Computed values

compound & space group & system & method & remark & calculated minimum vertical band gap [eV] & measured \\
\hline
InAlPAs & R3m & (11-20) surface, 4.1 Å film & HSE06@PBE & - & 2.719 & - \\
ordered In$_{0.8}$Al$_{0.2}$P$_{0.6}$As$_{0.4}$ & R3m & (11$\bar{2}$0) face, 4.2 Å thick film & GGA-PBEsol & - & 1.906 & - \\
ordered AlP$_{0.5}$As$_{0.25}$Sb$_{0.25}$ & Cm & (010) face, 8.1 Å thick film & HSE & - & 2.003 & - \\
GaBAs2 & R3m & - & GLLB-SC & - & 0.307 & - \\
Cu2SnS3 & Cc & (010) surface, 17.1 Å film & PBE+D3(BJ) & doubtful: the gap is so narrow that the bands may be crossed or inverted & 0.079 & - \\
ordered As$_2$S$_{1.5}$Se$_{1.5}$ & Cm & two-dimensional (2D) nanosheet, N = 3 layers & PBEsol+D3(BJ) & - & 0.564 & - \\
α-PbO & P4/nmm & sheet, 2 layers & WC & - & 2.197 & bulk PbO (P4/nmm): smallest direct gap = 2.84 eV (300 K, optical absorption) \\
monoclinic yttrium orthoniobate & - & (010) face, 10.9 Å thick film & GGA-PBEsol & - & 3.416 & bulk YNbO4 (C2/c): optical gap = 4.3 eV (luminescence excitation spectrum) \\
argutite (germanium oxide) & - & (100) face, 8.9 Å thick film & PBE0@PBE & - & 4.801 & bulk GeO2 (rutile, P42/mnm): band gap = 4.68 eV \\
hafnium(IV) selenide & P6$_3$/mmc & two-dimensional (2D) nanosheet, 1L nanosheet & r²SCAN & - & 1.586 & bulk HfSe2 (1T, P-3m1): smallest direct gap = 2.02 eV (reflectivity) \\
WAg$_4$O$_4$ & I4/mmm & - & WC & - & 0.935 & - \\
Al$_3$P$_2$As & Imm2 & (010) face, 17.6 Å thick film & PBE0@PBE & - & 2.917 & - \\
beta-Si3N4 & P63/m & (0001) surface, 4.4 Å film & HSE06@PBE & - & 2.843 & bulk Si3N4 (γ, spinel, Fd-3m): band gap = 5.05 eV (direct) \\
zinc monoxide & - & (10$\bar{1}$0) face, 14.2 Å thick film & GGA-PBE & - & 0.825 & bulk ZnO (wurtzite, P63mc): band gap = 3.4 eV (300 K) \\
InScO$_3$ & R$\bar{3}$ & (0001) face, 4.8 Å thick film & LDA & - & 2.038 & - \\
palladium thiophosphate & P$\bar{3}$m1 & - & PBE0@PBE & - & 3.467 & - \\
ZrSSe & P3m1 & two-dimensional (2D) nanosheet, N = 2 layers & HSE06@PBE & - & 2.259 & - \\
GaIn$_2$P$_3$ & Imm2 & - & GLLB-SC & - & 1.990 & - \\
aluminium oxide & - & thin (0001)-oriented layer, ca. 9 Å thick & HSE & - & 6.493 & - \\
ScAlN2 & P4/mmm & (110) surface, 4.3 Å film & r²SCAN & - & 1.458 & - \\
chalcopyrite silver gallium diselenide & I$\bar{4}$2d & (110) face, 4.3 Å thick film & HSE06@PBE & - & 3.298 & bulk AgGaSe2 (I-42d): band gap = 1.79 eV \\
HfZrO4 & P21/c & (001) surface, 5.4 Å film & GGA-PBEsol & - & 3.595 & - \\
zinc tungsten oxide & C2/c & two-dimensional (2D) nanosheet, 1L nanosheet & LDA & - & 3.722 & - \\
4H-stannic sulfide & - & two-dimensional (2D) nanosheet, N = 3 layers & r2SCAN+D3(BJ) & - & 2.013 & bulk SnS2 (P-3m1): smallest direct gap = 2.88 eV (optical measurement) \\
ordered Ge$_{0.5}$Sn$_{0.5}$O$_2$ & P2$_1$/c & (001) face, 7.7 Å thick film & HSE06@PBE & - & 2.798 & - \\
ordered BiSbS$_{1.5}$Te$_{1.5}$ & Cm & two-dimensional (2D) nanosheet, 1L nanosheet & PBE0@PBE & - & 2.286 & - \\
Pb$_6$S$_5$Se & P$\bar{3}$m1 & (10$\bar{1}$0) face, 3.6 Å thick film & HSE & - & 1.562 & - \\
LiAgCl$_2$ & R$\bar{3}$m & - & HSE03 & - & 4.250 & - \\
ordered Ge$_{0.5}$Si$_{0.5}$P & Cm & - & HSE06@PBE & - & 0.866 & - \\
ordered In$_{0.5}$Ga$_{0.5}$S$_{0.5}$Se$_{0.5}$ & R3m & two-dimensional (2D) nanosheet, 1L nanosheet & PBE0@PBE & - & 2.902 & - \\
Ga$_3$PAs$_2$ & Imm2 & (100) face, 3.9 Å thick film & HSE06@PBE & - & 2.488 & - \\
alpha-quartz silicon(IV) oxide & P3$_2$21 & (0001) face, 11.0 Å thick film & HSE06@PBE & - & 5.504 & bulk SiO2 (P42/mnm): optical gap = 8.75 eV (single crystal, 290 K, optical absorption threshold) \\